Computed values

formula	space group	system	functional	result	experiment
Ir2S3	Pbcn, no. 60	-	PBE0	volume 15.6 Å³ per atom	-
zircon-type O4PSc	-	-	PBEsol	formation energy -3.00 eV per atom	-
LuAg2	I4/mmm	-	PBE	formation energy -0.33 eV per atom	-
cubic perovskite Cl3MnTl	-	-	r2SCAN+U+rVV10	volume 24.8 Å³ per atom	-
As2In2Sr	P63/mmc, no. 194	-	HSE06+D3	volume 27.0 Å³ per atom	-
C15 HoPt2	-	-	r2SCAN	volume 18.4 Å³ per atom	volume = 18.19 Å³/atom (diffraction)
CsSbSe2	P21/c, no. 14	-	r2SCAN+rVV10, corrected for spin-orbit coupling	formation energy -0.84 eV per atom	-
C	Fd-3m	-	HSE06	lattice constant a 3.546 Å	a = 3.57 Å (diamond, experimental reference value)
wakefieldite (CeO4V)	-	-	revPBE+D3	volume 14.4 Å³ per atom	volume = 14.73 Å³/atom (diffraction)
brucite Mg(OH)2	P-3m1	on the r2SCAN+rVV10 structure	AFQMC	cohesive energy 4.28 eV per atom	cohesive energy = 2005.9 kJ/mol (enthalpy of atomisation at 298 K)
AsS4Tl3	Pnma, no. 62	-	r2SCANh	volume 28.6 Å³ per atom	volume = 27.39 Å³/atom (diffraction)
lillianite Bi2Pb3S6	-	-	OFR2	formation energy -0.52 eV per atom	-
ZnCr2O4	Fd-3m	-	HSEsol	static dielectric constant 9.0	-
α-BW	-	-	AM05	lattice constant a 3.115 Å; lattice constant c 16.822 Å	a = 3.12, c = 16.93 Å (Bg)
BeTe	F-43m, no. 216	-	MS2	bulk modulus 62 GPa	bulk modulus = 66.8 GPa (zinc blende (B3), powder, 300 K)
EuF3	Pnma	-	r2SCAN+rVV10	lattice constant a 6.624 Å; lattice constant b 6.990 Å; lattice constant c 4.338 Å	a = 6.623, b = 7.018, c = 4.396 Å (293 K, X-ray diffraction, on the paper's own axes)
chalcopyrite CdSnP2	I-42d	-	vdW-DF2	longitudinal speed of sound 4.27 km/s; transverse speed of sound 2.40 km/s; Debye temperature 259 K	Debye temperature = 264 K (chalcopyrite)
half-Heusler LiCdP	F-43m	-	optB88-vdW	formation energy -0.51 eV per atom	-
C15 Zn2Zr	Fd-3m, no. 227	-	optB86b-vdW	formation energy -0.31 eV per atom	formation enthalpy = -148 kJ/mol (298 K)
GdS3Sc	Pnma, no. 62	-	RPBE	volume 22.4 Å³ per atom	volume = 21.24 Å³/atom (diffraction)
KAg2SbS4	I-42m	-	revPBE+D3	volume 23.9 Å³ per atom	volume = 25.01 Å³/atom (diffraction)
CGeV2	P63/mmc, no. 194	-	r2SCAN+rVV10	formation energy -0.56 eV per atom	-
CdI2-type GeI2	P-3m1, no. 164	-	rVV10	computed least direct gap 1.83 eV	band gap = 2.59 eV (optical measurement)
YbTe	Fm-3m	-	vdW-DF3-opt2	bulk modulus 43 GPa	bulk modulus = 46 GPa (298 K)